Calculated properties

DFT-LDA predicts that CoCu$_{4}$Si$_{2}$S$_{7}$ (C2) (remark: not the ground state) has a largest spin moment on one atom of 1.998 μB.
r2SCAN meta-GGA predicts that Ba$_{3}$Ga$_{2}$Ge$_{2}$ (barium gallium germanide) (Immm) ((001)-plane biaxial strain: +2.4%) has a density of states within about 0.2 eV of the Fermi level of 0.303 states/eV per atom, an energy relative to the unstrained cell of 8.091 meV/atom and a mean in-plane stress, positive in tension of 1.774 GPa.
DFT (PBEsol) gives In$_{4}$Cd$_{3}$ intermetallic (R-3m) (remark: doubtful: it relaxed to a cell whose proportions differ from the given one's by over 8%) a volume of 24.4 Å³ per atom.
r2SCANh+SOC predicts that titanium(II) chloride (Fmm2) has a calculated smallest direct gap of 1.674 eV.
PET-OMat-S (machine-learned potential) predicts that Cu5Sn (Cmmm) has a volume of 13.6 Å³ per atom.
PBEsol+DMFT predicts that HfZrNbSe6 (R3) has a largest lasting moment of a d shell in the paramagnet of 0.326 μB, a largest instantaneous moment of a d shell of 1.704 μB and a mass enhancement of the quasiparticles of 1.144.
SCAN+rVV10 predicts that LaAu$_{5}$ intermetallic (P6/mmm) (fixed PuAu$_{5}$ cell) has a calculated band gap of 0.00 eV.
mBJ gives anticotunnite lithia (+0.75% [001] uniaxial strain) (remark: doubtful: the differences between the cells may be largely numerical noise or rounding) a mean electron effective mass of 0.79 electron masses.
MACE-MPA-0 (machine-learned potential) gives CoPtNi$_{2}$Si$_{4}$ (cobalt platinum nickel silicide) (I4mm) ((001) biaxial strain, ε$_{∥}$ = +2.4%, ε$_{⊥}$ = 0) an energy relative to the unstrained cell of 15.23 meV/atom and a mean in-plane stress, positive in tension of 7.620 GPa.
DFT-LDA gives Cu2GaAlO4 (P-3m1) a calculated band gap of 1.39 eV. In experiments on CuAl0.5Ga0.5O2 (alloy, R-3m), the band gap is 2.84 eV (optical absorption).
r2SCAN meta-GGA gives LaAg2Cd2 (I4/mmm) a density of 7.949 g/cm³, a mean distance to the nearest neighbour of 2.910 Å, a lattice constant a of 4.442 Å, a lattice constant c of 12.27 Å and a mean distance from the Cd site to its 5 nearest neighbours of 2.782 Å.
DFT (PBEsol) gives V$_{4}$C$_{2}$InSn (P-6m2) a lowest optical phonon at the zone centre (negative if imaginary) of 72.32 cm⁻¹.
HSE06+D3(BJ) gives IrSeBr (Pmmn) (P = 1 GPa) a calculated smallest direct gap of 0.702 eV.
PET-OMat-S (machine-learned potential) predicts that CaMg$_{5}$Se$_{6}$ (calcium magnesium selenide) (C2/m) has a formation energy of -1.35 eV per atom.
HSE06 hybrid DFT predicts that cadmium metavanadate (P-31m) has a calculated smallest direct gap of 2.827 eV.
G0W0+BSE gives C$_{10}$H$_{6}$Br$_{6}$N$_{2}$O$_{2}$ (P-1) a refractive index at 589 nm with excitons of 1.976.
HSE06 hybrid DFT predicts that Nb$_{3}$Ru$_{4}$Ni intermetallic (I4/mmm) (remark: doubtful: it includes the strain energy of another functional's geometry) has a formation energy of -0.41 eV per atom.
MACE-MPA-0 (machine-learned potential) gives Sc2Ti2Ni7Pd5 (I-42m) (-3% biaxial strain in the (001) plane) a volume of 13.3 Å³ per atom.
DFT (PBEsol) predicts that V3Al (P63/mmc) (remark: doubtful: the average over energy may be far from the value at the Fermi level itself, and can even change the other way) has a density of states within about 0.2 eV of the Fermi level of 1.574 states/eV per atom.
r2SCAN meta-GGA predicts that Mn$_{6}$CN$_{2}$ (P-31m) (P = 5 GPa) (remark: doubtful) has an orbital moment of the most magnetic element of 0.015 μB.
RPA@r2SCAN gives Cr$_{2}$ZnC (chromium zinc carbide) (R-3m) a formation energy of -0.02 eV per atom.
DFT (PBEsol) predicts that LuAlH$_{6}$ (lutetium aluminum hydride) (R-3m) has a mean electron effective mass of 0.26 electron masses.
DFT (PBEsol) predicts that SrSO3 (P21/m) has a volume of 13.9 Å³ per atom.
DFT-LDA gives MnCu$_{2}$Ga intermetallic (Fm-3m) (starting from the Fm-3m structure) a volume of 12.1 Å³ per atom.
HSE06 hybrid DFT gives InWN3 (Pmc21) (on the lattice of YWN3) a calculated smallest direct gap of 1.692 eV and a median energy of the optical transitions of 4.714 eV.
WC predicts that CdCu$_{2}$GeS$_{2}$Te$_{2}$ (Ama2) ((100)-plane biaxial strain: +2.4%) has a density of states within about 0.4 eV of the Fermi level of 0.189 states/eV per atom.
r2SCAN meta-GGA gives LaLuAg$_{2}$O$_{6}$ (lanthanum lutetium silver oxide) (R32) a density of 8.041 g/cm³, a mean distance to the nearest neighbour of 2.136 Å, a lattice constant a of 5.797 Å, a lattice constant c of 13.32 Å and a mean distance from the Ag site to its 6 nearest neighbours of 2.108 Å.
vdW-DF-cx gives AlSeF (C2/m) a formation energy of -1.96 eV per atom.
RPA@r2SCAN gives InPtAu$_{6}$ intermetallic (I4/mmm) a formation energy of -0.12 eV per atom.
r2SCAN meta-GGA predicts that TaCu (P21/m) has a density of 13.72 g/cm³, a mean distance to the nearest neighbour of 2.577 Å, a lattice constant a of 2.671 Å, a lattice constant b of 4.206 Å, a lattice constant c of 5.435 Å and a β of the conventional cell of 104.2 °.
HISS gives Fe4CoNi15 (P4/mmm) (-3% uniaxial strain along [110]) a calculated band gap of 0.00 eV.
DFT-LDA predicts that InAlAs$_{2}$ (indium aluminum arsenide) (P3m1) ((11-20)-plane biaxial strain: -3%) has a volume of 23.8 Å³ per atom.